In [Cmce, no. 64] by r2SCAN+rVV10 -> shear elastic modulus 22 GPa, Young's modulus (Y) 56 GPa [observed: In (face-centered tetragonal, I4/mmm): Young's modulus 11 GPa (298 K); In (face-centred tetragonal, I4/mmm): shear modulus 3.73 GPa]
Sr3LaAlNb4SiO14 [P21] by r2SCAN -> clamped-ion permittivity ε∞ computed with the r2SCAN functional 5.82
Rh-Cu compound Rh₃Cu [I4/mmm, no. 139], (112) slab by r2SCAN -> work function Φ 5.09 eV
ZnCuNiLiSb₂ [I2₁2₁2₁, no. 24] by r2SCAN+rVV10 -> ΔEf -0.26 eV/atom
CdHg₅Nb₃Ta₁₈Ti₃ [Cmm2, no. 35], (001) slab by r2SCAN -> surface energy per unit area 0.85 J/m2
yttrium cobalt boride YCo₃B₂ [P6/mmm, no. 191], (112̄1) slab by RPBE (remark: on (11−21), next to B, Co and Y) -> RPBE energy barrier for N₂ dissociation from the molecularly adsorbed state 0.19 eV, final-state energy EFS for N₂ dissociation (adjacent fragments, RPBE) -2.50 eV
Ca₂SiS₄ [P2₁, no. 4] by an estimate of Ce³⁺'s light (PBEsol ΔSCF and a learned potential's force constants, scaled to measurement) -> estimated photon energy of 5d → 4f emission from trivalent cerium 2.57 eV
cesium thorium iridium germanide CsThIr₄Ge₄ [P4mm, no. 99], (001) slab by r2SCAN -> surface energy per unit area 0.31 J/m2
beta-GaS [P63/mmc] by optB86b-vdW -> density 3.86 g/cc, energy relative to competing phases -89 meV per atom [observed: density 3.86 g/cm³ (298 K)]
hexagonal InNi₃, no spin by r2SCAN+rVV10 -> ΔEf -0.06 eV/atom [observed: InNi3 (P63/mmc): formation enthalpy -46.93 kJ/mol (298.15 K, experimental value quoted from Schmid)]
HeLa₂Ru₄P₄ [Pm, no. 6], no spin by r2SCAN -> V/N 17.8 Å³/atom
Cr₂Ge₃O₁₂ [P2₁/c, no. 14] by r2SCAN+rVV10 -> V/N 9.6 Å³/atom
lanthanum neptunium oxide La₂NpO₆ [Fddd, no. 70], no spin by r2SCAN -> density 7.83 g/cc, E_coh per atom 6.69 eV/atom
calcium yttrium nitride CaY₄N₄ [P2/m, no. 10] by r2SCAN -> ΔEf -1.62 eV/atom
mercury beryllium telluride HgBe₄Te₅ [P4̄m2, no. 115] by r2SCAN+rVV10 -> density 5.90 g/cc, energy relative to competing phases 35 meV per atom, E_coh per atom 3.25 eV/atom
Sr4Al2Ge2S3 [P-3m1] by HSE06 -> computed band gap Eg 0.44 eV
barium lead cerium oxide Ba₂PbCeO₆ [P2₁/c, no. 14], (100) slab by r2SCAN -> surface energy per unit area 0.97 J/m2
yttrium protactinium oxide YPaO₄ [Fd3̄m, no. 227] by SCAN -> computed Eg^dir 3.23 eV
In₄CdAs₄Te [P3̄m1, no. 164] by r2SCAN+rVV10 -> V/N 29.5 Å³/atom
yttrium platinum telluride Y₂PtTe₂ [P3̄m1, no. 164] by r2SCAN+rVV10 -> V/N 31.5 Å³/atom
Ti₇Hf₃GdPO₂₄ [P1, no. 1] by r2SCAN -> ΔEf -3.36 eV/atom
ThCr2Si2-type Ru₂BaAs₂ by SCAN -> density 7.66 g/cc, density of states at the Fermi level 0.33 per eV per atom
Ba2LuAgO3Te [P4/nmm] by SCAN -> density 7.31 g/cc
Ta₄₀ScSb₈Se₈ [P4/mmm, no. 123] by r2SCAN -> Wulff-shape surface energy Σγ_hkl A_hkl/ΣA_hkl 0.48 J/m2, Wulff area fraction of the main facet family 78 %, equilibrium crystal shape (ECS) flatness 7.12, elongation of the equilibrium crystal shape 1, sphericity of the equilibrium crystal shape 0.52, formation energy of a 5 nm nanoparticle -0.150 eV/atom